Simulation summary

Q: What does PBE0@PBE give for Na₄SSe in P4/mmm (+2% biaxial strain in (001), no Poisson relaxation)?
A: The calculated minimum direct band gap is 3.769 eV.

Task: estimate the GLLB-SC result for ZrTiO₄ in I4̄m2 (ε_biax = +1.5% in the (001) plane).
Answer: calculated minimum direct band gap 4.440 eV
In experiments on unstrained ZrTiO4 (alloy, Pbcn), the band gap is 3.65 eV (diffuse reflectance at room temperature).

Task: estimate the GFN1-xTB (tight binding) result for AlB₅N₆ in Amm2 (remark: doubtful: it relaxed to a cell whose proportions differ from the given one's by over 8%).
Answer: volume 11.0 Å3/atom

Task: estimate the GGA-PBE result for MoP in P-6m2 (-2.25% biaxial strain in the (0001) plane, other dimensions held).
Answer: DOS near E_F (about ±0.2 eV) 0.360 states/eV per atom, mean carrier speed at the Fermi energy 6.610 10⁵ m/s, total energy per atom referenced to zero strain 23.09 meV atom⁻¹ and mean in-plane stress (negative in compression) -11.64 GPa

Task: estimate the GGA-PBEsol result for LiTaO3 in R-3c (-2.25% uniaxial strain along [1-100]).
Answer: total energy per atom referenced to zero strain 4.134 meV atom⁻¹ and applied uniaxial stress (σ > 0 for tension) -5.576 GPa

Task: estimate the GGA-PBEsol result for vacancy-ordered double perovskite Cs₂PdI₆.
Answer: lowest zone-center optical phonon frequency (negative if imaginary) 30.66 cm^-1

Q: What does HSE give for Hg₄SeTe₃ in R3m (ε = +1% along [0001], all other strain components zero)?
A: The calculated band-gap energy is 0.00 eV.

Q: What does PET-OMat-S+D3(BJ) (machine-learned potential) give for Bi₂Te₃ in R3̄m?
A: The shear modulus (VRH average) is 17.72 GPa, the E_VRH is 46.50 GPa, the elastic modulus C11 is 66.79 GPa, the elastic modulus C12 is 24.52 GPa, the elastic modulus C13 is 33.79 GPa and the elastic modulus C33 is 54.11 GPa.
When it is measured, the shear modulus is 18 GPa (polycrystal, 300 K, resonant ultrasound), the Young's modulus is 32 GPa, the C11 is 68.47 GPa (single crystal, 300 K, sound velocity), the C12 is 21.8 GPa (280 K, ultrasound), the C13 is 27.04 GPa (single crystal, 300 K) and the C33 is 52 GPa (Brillouin scattering near the c axis).

Task: estimate the PET-OMat-S (machine-learned potential) result for MgPbBi₂ in P4/mmm.
Answer: volume 29.7 Å3/atom

Q: What does DFT-LDA give for Pt₃S₂Se₄ in Cm (ε = +2% along [001], all other strain components zero) (remark: doubtful)?
A: The DOS near E_F (about ±0.2 eV) is 0.199 states/eV per atom.

Q: What does GGA-PBE give for T-phase AgNbO₃?
A: The calculated minimum direct band gap is 0.868 eV.
Experiment gives AgNbO3 (Pbcm) a band gap of 2.8 eV (polycrystal, UV-vis absorption).

Task: estimate the r²SCAN result for GeSi₂O₆ in C222 (under uniaxial strain of +1% in the [100] direction).
Answer: total energy per atom referenced to zero strain 0.574 meV atom⁻¹ and applied uniaxial stress (σ > 0 for tension) 1.278 GPa